First-principles data

At the HSE12s level, the neutral point defect Pt_{Ga} in Sr3PtGa3Ge2 [P31m, #157] (27-atom supercell) shows a DOS near E_F (about ±0.4 eV) of 0.371 states/eV per atom.

At the LAK level, Mg4Te3S [Cm, #8] shows a V/N of 31 Å³/atom.

According to DSH, Ga5As4Sb [I-4] has a calculated largest E_g near the Fermi energy of 1.418 eV and a calculated gap between the highest occupied and lowest unoccupied levels of 1.418 eV.

According to r2SCAN meta-GGA, the (010) surface of La2AlSi [P21/m] (12.2 Å film) has an average nearest-neighbor distance ⟨d_NN⟩ of 2.842 Å, a distance between the top and bottom atomic planes of the slab of 10.56 Å and a shortest interatomic distance of 2.501 Å.

At the r2SCAN meta-GGA level, the point defect Tl_{In} in TiAl3-type Pd3In [I4/mmm, #139] (1/8 substitution) shows a lattice constant a of 4.128 Å, a unit-cell edge length c of 7.538 Å, an average distance from the impurity site to the 12 nearest atoms of 2.856 Å and a volumetric strain based on volume per atom of 0.419 %.

According to r2SCAN meta-GGA, the (110) facet of IrCo2Al [P4/mmm, #123] (d_slab = 7.4 Å) (remark: doubtful) has a DOS near E_F (about ±0.2 eV) of 0.783 states/eV per atom.

According to HSE12s, the (001) facet of La9Ga4 [I4/m, #87] (d_slab = 7.6 Å) has a DOS near E_F (about ±0.2 eV) of 1.046 states/eV per atom.

At the HSE06 hybrid DFT level, Ga7AlSiAs7 [P1] (close pair) shows a calculated largest E_g near the Fermi energy of 1.365 eV and a calculated gap between the highest occupied and lowest unoccupied levels of 0.000 eV.

At the r2SCAN meta-GGA level, the neutral point defect H_{i} in Y6Al2N [Fm-3m, #225] (36-atom supercell) shows a largest displacement of a host atom of 0.007 Å.

According to DFT (PBEsol), the point defect Cd_{Zn} (site 1 of 3) in Hg2Zn3Se5 [Cm, #8] (1/9 substitution) has a substitutional energy of 0.1 eV.

At the r2SCAN meta-GGA level, PbSiGe3O9 [P-6c2, #188] (remark: doubtful) shows a harmonic mean of the directional hole effective masses of 3.393 m0.

According to DFT (PBEsol), Sr2Pt4Zn3In [P-4m2, #115] has a DOS near E_F (about ±0.4 eV) of 0.343 states/eV per atom.

According to r2SCAN meta-GGA, the (001) surface of RhNbO4 [P2/c] (10.2 Å film) has an electron affinity (EA) of 5.5 eV.

According to MS1, the neutral point defect In_{i} in Zr2InS4 [P2/m, #10] (vs. pure elements, 28 atoms/cell) (remark: doubtful: it includes the strain energy of another functional's geometry) has an energy of formation of 0.5 eV.

At the DFT (PBEsol) level, the neutral point defect v_{Cr} (site 1 of 3) in Ta3VCr7Al [P3m1, #156] (vs. pure elements, 36 atoms/cell) shows an energy of formation of 2.9 eV.

At the SOGGA11 level, BaSrAu4Al2Sn2 [Imma, #74] (remark: doubtful) shows a DOS near E_F (about ±0.4 eV) of 0.437 states/eV per atom.

According to DFT-LDA, MoVPt2Se8 [P2] has a DOS near E_F (about ±0.4 eV) of 0.439 states/eV per atom, a DOS spin polarization near E_F of -3.13 % and a largest local magnetic moment (spin contribution) of 0.360 μB.

At the r2SCAN meta-GGA level, the point defect Hf_{Ti} (next to 8 Ru) in Ti4MoRu3 [P4/mmm, #123] (1/16 substitution) shows a lattice constant a of 3.088 Å, a unit-cell edge length c of 12.50 Å, an average distance from the impurity site to the 8 nearest atoms of 2.706 Å and a volumetric strain based on volume per atom of 1.091 %.

At the r2SCAN meta-GGA level, LiCaMgSiN3 [C2/m, #12] shows a calculated bandgap energy of 3.5 eV. When LiCaMgSiN3 (C2/m) is measured, the band gap is 4.6 eV (powder, doped, UV/vis reflectance edge).

At the rev-vdW-DF2 level, the (11-20) facet of LaYS2 [R-3m, #166] (d_slab = 7.9 Å) (remark: doubtful: it includes the strain energy of another functional's geometry) shows a surface energy σ of 1.3 J/m².

At the DFT (PBEsol) level, the point defect Ir_{Y} in YB6 [Pm-3m, #221] (1/4 substitution) shows a DOS near E_F (about ±0.4 eV) of 0.139 states/eV per atom.

At the BLYP level, the (001) facet of RhPt2Pd8 [C2/m, #12] (d_slab = 11.8 Å) shows a DOS near E_F (about ±0.2 eV) of 2.020 states/eV per atom.

According to DFT (PBEsol), the point defect In_{Hg} (site 2 of 2) in CdHg4Te5 [I-4m2, #119] (25% In substitution) (remark: doubtful) has a unit-cell edge length c of 32.44 Å.

According to HSE06 hybrid DFT, TaRuCu2Pt2 [Imm2, #44] has a DOS near E_F (about ±0.4 eV) of 0.536 states/eV per atom.